DFT results

Calculations on RbLiBr2 in R-3m with HSE yield a computed bandgap energy of 5.29 eV. With HSE, we obtain for β-MgAgSb in P4/nmm, tetragonal a V/N of 22.3 Å^3/atom. Measurements on MgAgSb (I-4c2) find a volume of 22.27 Å³/atom (diffraction). Calculations on YNi3Si2 in Cmmm, orthorhombic with GGA-PBEsol yield a density of states N(E) averaged over approximately EF ± 0.2 eV of 0.597 states/eV per atom, a Voigt–Reuss–Hill shear modulus of 88.04 GPa, an E_VRH of 225.0 GPa, an intraband plasma frequency ωp (isotropic average) of 4.851 eV, a direction-averaged resistivity scaling figure of merit (ρ0λ) of 9.905 10⁻¹⁶ Ω m² and a Hill-averaged Poisson ratio of 0.278. Calculations on Na2LiRhCl6 in R3 (+0.8% uniaxial strain along [0001]) with vdW-DF yield a V/N of 25.2 Å^3/atom. With GFN1-xTB (tight binding), we obtain for Ge4SnC3 in P3m1, trigonal a B0 of 108 GPa. With DFT-LDA, we obtain for CsK3Se2 in P-4m2, tetragonal a computed minimum vertical band gap of 1.722 eV. Calculations on KAgC2 in P4/mmm, tetragonal ((110)-plane biaxial strain: -0.75%) with HSE yield a min. optical phonon freq. at Γ (imag. as negative) of 66.76 cm⁻¹. With r²SCAN, we obtain for Ra2ZrTiO6 in Fm-3m, cubic a max. Γ phonon freq. (computed cell) of 734.0 cm⁻¹. With TPSS, we obtain for Mo2Ga in I4/mmm a density of states N(E) averaged over approximately EF ± 0.2 eV of 0.866 states/eV per atom and an average electron speed at the Fermi level of 3.234 10⁵ m/s. With PET-MAD-S 1.6 (machine-learned potential), we obtain for Cs3KAu2AsP in Pm a V/N of 34.5 Å^3/atom. Calculations on Mg2FeH6 in Fm-3m with PET-OMAD-S (machine-learned potential) yield a B0 of 77 GPa. When Mg2FeH6 (Fm-3m) is measured, the bulk modulus is 75.4 GPa (powder, high-pressure synchrotron X-ray diffraction). With GGA-PBEsol, we obtain for MgCd2HgS4 in I-42m, tetragonal ((001) biaxial strain, ε∥ = +1%, ε⊥ = 0) a strain energy of 1.855 meV per atom and a mean in-plane stress (negative in compression) of 1.200 GPa. Calculations on CsNaSe in P42/mmc, tetragonal with r²SCAN yield a heat of formation of -1.06 eV/atom. With GW (G₀W₀@r2SCAN), we obtain for Rb4IBr3F4 in Amm2, orthorhombic a computed bandgap energy of 5.25 eV. With rVV10, we obtain for TiSn3Te3S5 in Pm, monoclinic an avg. distance from S to its 3 NNs of 2.597 Å and an avg. distance from Te to its 3 NNs of 2.992 Å. With GGA-PBEsol, we obtain for SiN2 in Pa-3 (+1% uniaxial strain along [111]) (remark: without LO-TO splitting) an ω_max(Γ) of 1018 cm⁻¹.